Calculated properties

1. In5P2As2Sb (R3m, rhombohedral): DFT-PBEsol mean atomic volume 28.3 Å³/atom
2. Mg3Cd3Se2Te4 (P3m1): DFT-HSE06 mean atomic volume 32.0 Å³/atom
3. PtMg7 (Fm-3m, cubic): DFT-PBEsol mean atomic volume 19.6 Å³/atom
4. MoPt3 (R-3m, rhombohedral): DFT-HSE06 mean atomic volume 15.1 Å³/atom
5. Sr5CaCd4 (P4/mmm, tetragonal), -2% (001) biaxial strain: DFT-PBEsol mean atomic volume 33.5 Å³/atom
6. orthorhombic TiPd martensite, under uniaxial strain of +0.5% in the [001] direction: DFT-r2SCAN mean atomic volume 15.5 Å³/atom; vs experiment: unstrained TiPd (Pm-3m): volume = 16.08 Å³/atom (diffraction)
7. MgCdZn4Se6 (Cm): DFT-r2SCAN mean atomic volume 24.3 Å³/atom
8. RuCoNi2 (Imm2, orthorhombic), under uniaxial strain of -1.5% in the [001] direction: DFT-PBEsol mean atomic volume 11.2 Å³/atom
9. Ti3Ag3Co2 (R-3m, rhombohedral): DFT-r2SCAN (remark: doubtful: a missing or small moment may come from starting with too little spin, or none) mean atomic volume 15.0 Å³/atom
10. MgHgPb2As4 (I-4), -0.5% biaxial strain in the (001) plane: MACE-MPA-0+D3(BJ) (machine-learned potential) mean atomic volume 29.1 Å³/atom
11. Na2CaHfTe4 (P2/m, monoclinic), +1% (010) biaxial strain: DFT-HSE06 mean atomic volume 31.1 Å³/atom
12. BaCa3Rh6Cu2 (R3m), -3.6% uniaxial strain along [0001]: DFT-r2SCAN mean atomic volume 17.6 Å³/atom